Simulation summary

Formula  Symmetry  System  experimental value  Functional  Remark  Result
PtS  P42/mmc  at 8 GPa  PtS (tetragonal, B17, P42/mmc) at ambient pressure: optical gap 0.8 eV (polycrystal)  r2SCAN meta-GGA  -  theoretical band gap 0.80 eV
Pt2Cu3  P-3m1  -  -  EAM (force field)  without LO-TO splitting  highest phonon wavenumber at q = 0 (without LO–TO splitting) 255 1/cm
3R-CuGaO2  -  -  CuGaO2 (Pna21): band gap 1.47 eV (powder, diffuse reflectance absorption edge)  GLLB-SC  -  theoretical Eg^dir 2.967 eV
NaYS2  R-3m  at p = 1 GPa  NaYS2 (R-3m) at ambient pressure: highest zone-centre phonon 279 cm⁻¹ (powder, Raman)  DFT (PBEsol)  without LO-TO splitting  highest phonon wavenumber at q = 0 (without LO–TO splitting) 277 1/cm
AgBiS2  R-3m  -  AgBiS2 (cation-disordered rock salt cubic, Fm-3m): longitudinal speed of sound 3047 m/s, transverse speed of sound 1476 m/s, or 1.476 km/s  PET-OMAD-S (machine-learned potential)  -  elastic stiffness coefficient c44 17.89 GPa; Poisson's ratio (Voigt–Reuss–Hill average) 0.364; speed of sound (longitudinal, polycrystalline) 3.541 km/s; vt (polycrystal) 1.635 km/s; Debye characteristic temperature from elastic data 198.0 K
TiAgAl2  P4/mmm  -  -  DFT (PBE)  -  minimum optical phonon frequency ω_min at the Γ point (imaginary modes negative) 142.6 1/cm
YAlN2  P3m1  +1.5% (0001) biaxial strain  -  DFT-LDA  -  volume 13.9 Å3/atom
YNi2Si2  I4/mmm  -  -  DFT (PBEsol)  -  density of states N(E) averaged over approximately EF ± 0.2 eV 0.616 states/eV per atom; shear modulus (VRH average) 76.98 GPa; isotropic Young's modulus in the Voigt–Reuss–Hill (VRH) scheme 196.9 GPa; elastic stiffness coefficient c11 252.3 GPa; elastic stiffness coefficient c12 73.43 GPa; elastic stiffness coefficient c13 111.6 GPa
NbMo  Pm-3m  -  -  DFT (PBE)  -  volume 16.8 Å3/atom
antifluorite Mg2Sn  -  +3% (001) biaxial strain  unstrained Mg2Sn (Fm-3m): volume 25.80 Å³/atom (diffraction)  PET-MAD-S 1.6 (machine-learned potential)  -  volume 26.7 Å3/atom
NiAl3  P-6m2  -  -  PET-OMAD-S (machine-learned potential)  without LO-TO splitting  highest phonon wavenumber at q = 0 (without LO–TO splitting) 354 1/cm
LuRu  Pm-3m  -  -  DFT (PBEsol)  -  bulk modulus K 141 GPa
ordered Al0.5Ga0.5P  P-4m2  -  -  DFT (PBEsol)  -  directionally averaged hole effective mass (harmonic mean) 0.269 m₀; shear modulus (VRH average) 49.18 GPa; isotropic Young's modulus in the Voigt–Reuss–Hill (VRH) scheme 124.0 GPa; elastic stiffness coefficient c11 161.6 GPa; elastic stiffness coefficient c12 34.19 GPa
ZnSiN2  P3m1  +2% biaxial strain in the (10-10) plane  -  DFT-LDA  -  electron band mass 0.23 m₀
TiIn2  P4/mmm  -  -  r2SCAN meta-GGA  -  magnetic moment 0.27 Bohr magnetons per atom
NaLiN2O6  R-3  -  -  DFT (PBEsol)  -  theoretical band gap 3.00 eV